DFT-r2SCAN predicts that Rb2InGe4As7 (Cm) (no spin) has a computed bandgap energy of 0.14 eV.
DFT-r2SCAN gives La2AuP2O (C2/m) an average volume per atom of 21.2 Å³ per atom.
r²SCAN+rVV10 gives Pb3Bi2Te2Se4 (R-3m) an average volume per atom of 30.8 Å³ per atom.
DFT-r2SCAN gives double perovskite Ba2MgWO6 a bulk modulus K of 136 GPa. In the lab, it shows a bulk modulus of 137 GPa (powder, high-pressure equation of state).
DFT-PBEsol gives the (10-10) surface of Y3SiN2 (P63/mmc) a surface energy σ of 1.09 J/m2.
DFT-r2SCAN gives FeSc24Se23S24 (P1) a ΔH_f of -1.69 eV atom⁻¹.
r²SCAN+rVV10 gives the (1 1 0) surface plane of AgCuHgGeTe4 (I-4) a surface energy σ of 0.48 J/m2.
DFT-r2SCAN predicts that PdSc7B24O48 (P1) has an average volume per atom of 11.3 Å³ per atom.
DFT-r2SCAN gives YBiRu2O7 (Imma) a crystal density of 7.56 g cm⁻³, an E_compound − E_competing phases of 7 meV atom⁻¹ and an atomisation energy per atom of 5.37 eV atom⁻¹.
RPBE predicts that the (0 1 0) surface plane of Mg2Co5B4 (Pbam) (slab: large) has an adsorption energy of atomic hydrogen at the GGA-RPBE level of -0.49 eV, an adsorption energy of atomic sulfur at the GGA-RPBE level of -1.785 eV and a RPBE adsorption energy of H relative to that of S of 1.30 eV.
DFT-HSE06 predicts that Bi3AsTe6 (R3m) has a computed minimum direct band gap of 0.65 eV.
r²SCAN+rVV10 predicts that Ag2CdSiO4 (I-4) has a crystal density of 6.67 g cm⁻³, an E_compound − E_competing phases of 71 meV atom⁻¹ and an atomisation energy per atom of 4.48 eV atom⁻¹.
DFT-r2SCAN predicts that the (1 1 -1) surface plane of Li2AgF4 (P21/c) has a surface energy σ of 0.39 J/m2.
r²SCAN+rVV10 gives ThWB4 (Cmmm) an average volume per atom of 11.3 Å³ per atom.
DFT-r2SCAN predicts that NiGa2Se4 (P-3m1) has a rigidity modulus of 18 GPa and a Young modulus of 44 GPa.
DFT-r2SCAN gives the (0 1 0) surface plane of Sc2AgS (Cmcm) a workfunction of 3.07 eV.
r²SCAN, against HSE06's band edges gives P at an interstitial site in ZnHfN2 (P3m1) a donor ionisation energy (E_C − E_D) of 1.44 eV, an acceptor level above the VBM of 1.92 eV and a deepest defect level measured from the nearest band edge of 1.44 eV.
DFT-r2SCAN gives Y12Co6Ag (Im-3) a rigidity modulus of 24 GPa and a Young modulus of 61 GPa.
DFT-r2SCAN predicts that Ba2Pd2Ge (Fdd2) has a ΔH_f of -0.71 eV atom⁻¹.
DFT-r2SCAN predicts that the (3 0 1) surface plane of FePd8 (I4/mmm) has a non-dissociative CH4 adsorption energy with the r2SCAN functional of -0.11 eV.
DFT-r2SCAN gives Ag18RuN6Se5O18 (P3) a magnetic moment of 0.00 μB/atom.
the Wannier-Mott model (on r²SCAN's masses and permittivity) predicts that β-TaON (P21/c) (remark: by the Wannier-Mott model) has a computed excitonic binding energy entering the optical bandgap of 0.10 eV.
DFT-r2SCAN predicts that Th3Ni3As4 (I-43d) has a crystal density of 10.03 g cm⁻³, an E_compound − E_competing phases of -50 meV atom⁻¹ and an atomisation energy per atom of 5.50 eV atom⁻¹.
DFT-r2SCAN gives a neutral vacancy on the Zn sublattice in La2Au3Zn (Fmmm) a total magnetic moment change ΔM upon vacancy formation of 0.00 μ_B.
TASK predicts that LiCuO (I4/mmm) has a computed smallest vertical gap minus fundamental gap at the TASK level of 0.47 eV.
DFT-r2SCAN predicts that Ni7MnS16 (R-3) has an average volume per atom of 15.7 Å³ per atom.
DFT-r2SCAN predicts that Hf18Cu24Si12C (Amm2) (no spin) has a computed bandgap energy of 0.00 eV.
r²SCAN, with faces that a learned potential relaxed and DFT didn't predicts that LaSnO (P4/nmm) (face: (0 0 1)) has an E_form of a 5 nm particle from MLFF-relaxed slabs not re-relaxed in DFT of -2.154 eV atom⁻¹.
PBE0 predicts that Zn7CrHf8F48 (C2/m) has an average volume per atom of 16.4 Å³ per atom.
r²SCANh gives CaV3O8 (P21/m) a computed bandgap energy of 0.63 eV.
DFT-r2SCAN gives the (2 1 0) surface plane of Zr6PtSn (Pm-3) a workfunction of 3.76 eV.
r²SCAN (on a learned potential's structures, which DFT didn't relax again where its forces were small, with any size correction from that potential's own relaxations) predicts that pyrochlore-type La2Zr2O7 has an oxygen vacancy migration energy for three-dimensional diffusion of 0.63 eV.